| formula | space group | case | functional | remark | result | expt. |
|---|---|---|---|---|---|---|
| CaZr2Ir2 | I4/mmm | - | DFT-r2SCAN | - | elongation of the Wulff shape 1; Wulff shape flatness 1.2; Wulff area ratio A_{hkl}/A_total for the dominant form 23 %; weighted surface energy of the Wulff shape 1.525 J/m^2; E_f of a 5 nm nanoparticle -0.508 eV atom⁻¹; ECS sphericity 0.96 | - |
| Th5GeSe4 | I4/m | - | DFT-r2SCAN | - | bulk modulus 102 GPa | - |
| Cu5S4 | I-42m | (112) surface plane | RPBE | - | γ_surf 0.23 J/m^2 | - |
| chalcopyrite LiInS2 | - | - | r²SCAN+rVV10 | - | volume 22.4 Å³ per atom | LiInS2 (Pna21): volume 22.43 Å³/atom (diffraction) |
| CaCu5-type LaNi5 | - | (21-30) surface plane | DFT-r2SCAN | - | work function 3.49 eV | LaNi5 (phase not stated): work function 3.47 eV (1200 to 1450 K, thermionic, at maximum emission current, thermionic emission) |
| Sr3In2P4 | Pnnm | interstitial H | the study of a defect (r²SCAN+rVV10, against HSE06's band edges) | - | E_f(defect) at EF = (EV + EC)/2 for the most favorable chemical potentials 1.03 eV | - |
| Pd8Si | I4/mmm | - | DFT-r2SCAN | - | calculated Eg 0.00 eV | - |
| Ir2Si | Pnma | (010) surface plane | DFT-r2SCAN | - | work function 5.14 eV | - |
| CoTa2O6 | P42/mnm | - | r²SCAN+U | - | bulk modulus 207 GPa | - |
| Ti7VO8(SO4)8 | P1 | - | HSEsol | the magnetic order is undecided | largest atom-resolved magnetic moment 0.69 μB; net magnetization 0.02 T | - |
| LaNbSi3 | P63/mmc | - | DFT-r2SCAN | - | magnetization M 0.00 μ_B/atom | - |
| Sc3VO6 | Ia-3 | - | r²SCAN+rVV10 | the magnetic order is undecided | largest atom-resolved magnetic moment 1.53 μB; net magnetization 0.00 T; FM stabilisation energy against the most favourable competing order 0.0 meV per magnetic atom | - |
| Hf2ZnSb3 | P-4m2 | (110) surface plane | DFT-r2SCAN | - | γ_surf 1.00 J/m^2 | - |
| PrY3In4(AsO4)8 | I-42m | - | B3LYP | - | ΔHf -1.97 eV atom⁻¹ | - |
| CaRu4Bi12 | Im-3 | - | DFT-r2SCAN | the magnetic order is undecided | largest atom-resolved magnetic moment 0.07 μB; net magnetization 0.01 T; Fermi-level spin polarization magnitude 11 %; FM stabilisation energy against the most favourable competing order 1 meV per magnetic atom | - |
| Sr23Ca8AgO32 | P4/mmm | - | r²SCAN0 | the magnetic order is undecided | largest atom-resolved magnetic moment 0.42 μB; net magnetization 0.01 T | - |
| Ca2Pd2Bi | Immm | - | DFT-r2SCAN | - | crystallographic density Dx 7.10 g/cc; cohesive energy 3.72 eV atom⁻¹; density of states at the Fermi level 0.36 per eV per atom | - |
| Na3Mg4Sn4 | Immm | face: (0 0 1) | r²SCAN+rVV10 | with most of the surface rearranged | proportion of the equilibrium crystal habit covered by {001} faces 3 % | - |
| cubic BAs | F-43m | (331) surface | DFT-r2SCAN | may be polar | γ_surf 1.90 J/m^2 | - |
| Mo3PdPtN | P213 | (312) surface plane | DFT-r2SCAN | - | γ_surf 2.66 J/m^2 | - |
| Hf3AlB8 | P6/mmm | - | DFT-r2SCAN | - | shear elastic modulus 210 GPa; modulus of elasticity in tension 489 GPa | - |
| Cs4TlI5 | I4 | neutral I vacancy, I-rich | r²SCAN+rVV10 | - | formation energy 3.27 eV | - |
| Ba2LaPd9 | R-3m | - | DFT-r2SCAN | - | shear elastic modulus 32 GPa; modulus of elasticity in tension 87 GPa | - |
| Fe2Al3 | I4/mmm | - | OFR2 | - | crystallographic density Dx 5.31 g/cc; density of states at the Fermi level 0.78 per eV per atom | - |